## GaAl2N3 in I-4m2, -1% biaxial strain in the (001) plane
PBEsol results
remark: without LO-TO splitting
top optical phonon: 780 cm⁻¹

## MgZnO2 in No. 65, (001) in-plane biaxial strain of +1.5%
PBEsol results
energy relative to the unstrained cell: 2.120 meV/atom
mean in-plane stress, positive in tension: 2.037 GPa

## Mg4SeTe3 in No. 160, fixed Mg4STe3 cell
PBEsol results
static permittivity: 7.7

## CoB in No. 63
r2SCAN results
lowest optical phonon at the zone centre (negative if imaginary): 193.2 cm⁻¹

## Ru3Pd3Ge2Si in No. 174
r2SCAN results
energy of formation: -0.22 eV per atom

## LaNi2Si2 in I4/mmm
r2SCAN results
remark: doubtful
volume: 16.3 Å³ per atom

## ScPS2Se2 in No. 5
PBEsol results
volume: 23.9 Å³ per atom

## TiTaGe2 in No. 47
r2SCAN results
density of states within about 0.2 eV of the Fermi level: 0.501 states/eV per atom
mean Fermi velocity: 5.494 10⁵ m/s

## RaGa2H6 in No. 160
r²SCAN+D3(BJ) results
remark: without LO-TO splitting
top optical phonon: 1829 cm⁻¹

## KBaHgBi in F-43m
PBEsol results
mean electron mass: 0.17 electron masses

## Ag2TlBiCl6 in No. 146, (0001) in-plane biaxial strain of +1%
r2SCAN results
lattice constant a: 7.227 Å
lattice constant c: 18.89 Å
density: 4.907 g/cm³
mean distance to the nearest neighbour: 2.730 Å
shortest distance from Cl to its first shell of neighbours: 2.666 Å
longest distance from Cl to its first shell of neighbours: 3.161 Å

## SrCO3 in No. 160, uniaxially strained by +2% along [1-100]
PBEsol+D3(BJ) results
lowest optical phonon at the zone centre (negative if imaginary): 176.8 cm⁻¹

## Nb2O5 in No. 12, uniaxially strained by +1.6% along [100]
r2SCAN results
calculated smallest direct gap: 3.177 eV
lab value: unstrained Nb2O5 (orthorhombic T-phase, Pbam): band gap 3.42 eV (powder, UV-vis spectroscopy)

## BaCaCuAl in R3m
PET-OMat-S (machine-learned potential) results
volume: 33.3 Å³ per atom

## stannite Cu2ZnGeS4 in No. 121, (001) in-plane biaxial strain of -1%
HSE06 results
calculated smallest direct gap: 1.752 eV
energy relative to the unstrained cell: 1.194 meV/atom
mean in-plane stress, positive in tension: -1.028 GPa
lab value: unstrained Cu2ZnGeS4 (stannite, I-42m): band gap 2.25 eV (300 K, direct)

## fluorite-type PtAl2 in No. 225, sheared by +2.25% between the [001] and [110] axes
mBEEF results
calculated band gap: 0.00 eV
lab value: unstrained PtAl2 (Fm-3m): band gap 0 eV (a metal, no gap)

## CaAu in No. 63
LDA results
lowest optical phonon at the zone centre (negative if imaginary): 64.38 cm⁻¹

## Cu3Sn in No. 221
mBEEF results
density of states within about 0.4 eV of the Fermi level: 0.280 states/eV per atom

## Sr2NbO4 in No. 139, uniaxially strained by +2% along [110]
r2SCAN results
lowest optical phonon at the zone centre (negative if imaginary): 80.49 cm⁻¹

## K2AuH in No. 166
PBEsol results
shear modulus (Hill average): 6.38 GPa
Young's modulus (Hill average): 16.47 GPa
elastic constant C11: 17.49 GPa
elastic constant C12: 8.32 GPa
elastic constant C13: 10.59 GPa

## Pb2SnSSe2 in No. 164
mBJ results
remark: doubtful
hole mass (harmonic mean over directions): 0.138 m_e

## Al5As4Sb in No. 160
LDA results
hole mass (harmonic mean over directions): 0.275 m_e

## MgCd2ZnO4 in No. 8
PBEsol results
energy of formation: -1.52 eV per atom

## Au2CdGeSe2S2 in No. 1
PBEsol results
transverse speed of sound in a polycrystal: 1.328 km/s
elastic Debye temperature: 153.7 K

## LaMgNi2Ga2 in No. 164, 3 GPa
PET-OMat-S (machine-learned potential) results
volume: 17.7 Å³ per atom

## K2SeI4 in No. 139
PBEsol results
remark: without LO-TO splitting
top optical phonon: 156 cm⁻¹

## V2Fe in P-3m1, at 5 GPa
r2SCAN results
volume: 11.7 Å³ per atom

## PdAg3 in No. 221
LDA (VWN) results
calculated band gap: 0.00 eV

## Ca4Pt in No. 10
r2SCAN results
lowest optical phonon at the zone centre (negative if imaginary): 51.29 cm⁻¹

## Fe2CoGe in F-43m
revTPSS results
energy of formation: -0.26 eV per atom

## W3MoS5Se3 in No. 156, uniaxially strained by +1.6% along [11-20]
GFN1-xTB (tight binding) results
remark: doubtful: it relaxed to a cell whose proportions differ from the given one's by over 8%; without LO-TO splitting
top optical phonon: 420 cm⁻¹

## Y2RuMg in P4/mmm
HSE06 results
lowest optical phonon at the zone centre (negative if imaginary): 89.91 cm⁻¹